With HSE06, we obtain for AlB6N4P3 in R3m a volume of 9.0 Å³ per atom.

With HSE06, we obtain for MgSeTe4Zn4 in R3m (P = 1 GPa) a volume of 28.1 Å³ per atom.

Calculations on boron nitride in P-6m2 with GFN1-xTB (tight binding) yield a volume of 9.2 Å³ per atom. As measured, BN (F-43m) has a volume of 5.91 Å³/atom (diffraction).

With SCAN+rVV10, we obtain for GeSi in P-6m2 a volume of 21.0 Å³ per atom.